Calculated properties

- MgSn₂O₃ in Pmm2: HSE06 calculated direct gap Eg,dir 1.318 eV
- Zn₂SnSiN₄ in I-4, -1% biaxial strain in the (001) plane: r²SCAN+D3(BJ) calculated direct gap Eg,dir 2.012 eV
- zinc-blende AlN: GW (G₀W₀@HSE06) calculated direct gap Eg,dir 6.489 eV; vs experimental value: AlN (F-43m): smallest direct gap 5.93 eV (film, spectroscopic ellipsometry)
- Na3LiTe2 in P-4m2: LDA (VWN) calculated direct gap Eg,dir 2.042 eV